First-principles data

PBE gives Ba$_{2}$AgO$_{6}$I [Fm-3m] a theoretical energy gap of 0.00 eV. PBE predicts that cubic strontium difluoride [Fm-3m] has an a-axis length of 5.848 Å, a calculated density of 4.172 g/cm3, a mean nearest-neighbour distance of 2.532 Å, a shortest bond length from F to its first coordination sphere of 2.532 Å and a distance from F to its farthest first-shell neighbor of 2.532 Å. In experiments on it, a = 5.782 Å (C1 (fluorite or antifluorite type)) and the density is 4.24 g/cm³ (293 K). PBE gives SnPtTe4 [P2/m] (-1.2% uniaxial strain along [010]) an atomic volume of 29.4 Å^3/atom. WC predicts that LiCuTi$_{4}$S$_{8}$ [F-43m] (-2% uniaxial strain along [111]) (remark: doubtful) has a density of states within about 0.4 eV of the Fermi energy of 0.483 states/eV per atom. PBEsol predicts that Cs2NiAuF6 [Fm-3m] has a theoretical energy gap of 0.00 eV. SCAN predicts that wurtzite CdTe [P63mc] has a theoretical direct gap E$_{g}$,dir of 1.098 eV. Experiment gives CdTe (P63mc) a band gap of 1.47 eV (film, UV-Vis absorption). LDA predicts that Cu$_{3}$Ni$_{5}$ [I4/mmm] has a net magnetization of 0.25 μB per atom. PBE gives Ru$_{4}$GeSi$_{3}$ [R3] an E$_{f}$ of -0.51 eV/atom. r2SCAN gives BaAu$_{5}$ [P6/mmm] an atomic volume of 22.4 Å^3/atom. As measured, it has a volume of 21.23 Å³/atom (diffraction). HSE03 gives a two-dimensional (2D) nanosheet of VMoO$_{5}$ (vanadyl molybdate) (+2% uniaxial strain in its plane, at right angles to a shortest lattice vector, other dimensions held) (remark: doubtful) a net magnetization of 0.14 μB per atom. PBE gives Ta2NbN3 [P-62m] an atomic volume of 10.9 Å^3/atom. r2SCAN predicts that a two-dimensional (2D) nanosheet of SnBrI (remark: doubtful) has a CBM depth below vacuum of 3.62 eV. GFN1-xTB (tight binding) predicts that 3R-MoS2 [R3m] (-0.75% biaxial strain in the (0001) plane) (remark: doubtful: it relaxed to a cell whose proportions differ from the given one's by over 8%) has a lowest zone-center optical phonon frequency (negative if imaginary) of 242.7 cm-1. PBE predicts that InVSe4 [P21/c] (spins alternating (001) planes) has a theoretical energy gap of 0.00 eV. AM05 gives IrCo [R-3m] (+1.6% uniaxial strain along [11-20]) (remark: not the ground state) a net magnetization of 0.73 μB per atom. MACE-MPA-0 (machine-learned potential) gives SrPbHfTiO$_{6}$ [I-4] an atomic volume of 13.2 Å^3/atom. PBEsol gives Cs$_{2}$CuScCl$_{6}$ [P-3m1] (remark: doubtful) a reciprocal of the direction-averaged inverse hole effective mass of 6.060 m_e. MACE-MPA-0 (machine-learned potential) predicts that RuCo$_{2}$NiSi$_{8}$ [Cm] (+1.5% shear strain between [010] and [001]) has a strain energy of 0.513 meV atom⁻¹ and a τ of 0.806 GPa. PET-OMAD-S+D3(BJ) (machine-learned potential) gives wurtzite magnesium telluride [P6$_{3}$mc] (+4.5% biaxial strain in the (10-10) plane) an atomic volume of 33.3 Å^3/atom. Measurements on unstrained MgTe (P63mc) find a volume of 32.42 Å³/atom (diffraction). r2SCAN predicts that α-hexaboron monoxide (-4.5% uniaxial strain along [0001], other dimensions held) has a mean nearest-neighbour distance of 1.555 Å, a shortest bond length from O to its first coordination sphere of 1.491 Å and a distance from O to its farthest first-shell neighbor of 1.491 Å. PBEsol gives Hf$_{2}$SnSiO$_{8}$ [I-4m2] (+1.5% biaxial strain in the (100) plane) (remark: without LO-TO splitting) a highest Γ-point phonon frequency of 910 cm-1. PBE predicts that α-quartz GeO2 [P3221] has an E$_{f}$ of -1.60 eV/atom. As measured, GeO2 (P3221) has a formation enthalpy of -551 kJ/mol (hexagonal, 298 K). r2SCAN gives TiWO$_{5}$ [Pm] (-1% biaxial strain in the (001) plane) an a-axis length of 6.082 Å, a b-axis lattice constant of 3.671 Å, a cell parameter along the c axis of 7.413 Å, a calculated density of 6.260 g/cm3, a mean nearest-neighbour distance of 1.847 Å and a shortest bond length from Ti to its first coordination sphere of 1.845 Å. mBJ gives NaBiSeTe [P3m1] a reciprocal of the direction-averaged inverse hole effective mass of 0.175 m_e.